Calculated properties

tetragonal SnGeSe4 (I-4), +1.5% biaxial strain in the (001) plane; WC (remark: doubtful: it relaxed to a cell whose proportions differ from the given one's by over 8%); harmonic average of the effective mass of holes over crystal directions: 0.346 m_0; E_strained − E_unstrained: 0.229 meV atom⁻¹; average of the two in-plane principal stresses (tension taken as positive): 0.091 GPa
HfV3O8 (Pmm2); PBE; total magnetic moment per atom: 0.25 Bohr magnetons per atom
PbCl2, freestanding sheet; PBEsol; EA: 4.27 eV
orthorhombic PbAs2S4 (Pnma), at 2 GPa; LDA; CBM effective mass: 0.24 m_0
PbGeTi2O6 (P4/mmm), on the lattice of PbSnTi2O6; PBE+U; calculated minimum direct band gap: 2.350 eV
α-CsPbI3; MACE-MPA-0 (machine-learned potential); E_f: -1.16 eV/atom; vs measured: CsPbI3 (Pnma): formation enthalpy = -538.9 kJ/mol, or -1.117 eV/atom (solution calorimetry in DMSO)
monoclinic Ge3Si8C (Cm); LDA+SOC; electronic density of states near the Fermi level (within about 0.4 eV): 0.083 states/eV per atom
NaIO2Cl2 (Cmcm); LAK (remark: doubtful); harmonic average of the effective mass of holes over crystal directions: 2.331 m_0
HfGeO4 (P4/nbm); MACE-MPA-0 (machine-learned potential) (remark: without LO-TO splitting); top zone-centre optical mode: 757 cm^-1
PdCo (P3m1); r2SCAN; total magnetic moment per atom: 1.11 Bohr magnetons per atom; vs measured: PdCo (phase not stated): saturation moment per atom = 1.16 μB
ZrS2, freestanding sheet, +0.75% uniaxial strain along a shortest lattice vector; LDA; EA: 5.52 eV
tetragonal NaLaTi2O6 (P4/mmm), at 12 GPa; PBE; calculated minimum direct band gap: 2.247 eV